{"compound": "Bi₂S₃", "space_group": "Pnma", "system": "+2% uniaxial strain along [010]", "method": "PET-MAD-S 1.6+D3(BJ) (machine-learned potential)", "volume [Å³ per atom]": 25.1, "experimental value": "unstrained Bi2S3 (Pnma): volume 25.36 Å³/atom (diffraction)"}